Benchmark for FeTi4S8 (C2/m)

Volume: calculated: DFT (r2SCAN) 18.03 Å³/atom; DFT (PBEsol) 16 Å³/atom; CHGNet 0.3.0 (machine-learned potential) 16.92 Å³/atom | expt.: 17.82 Å³/atom (diffraction)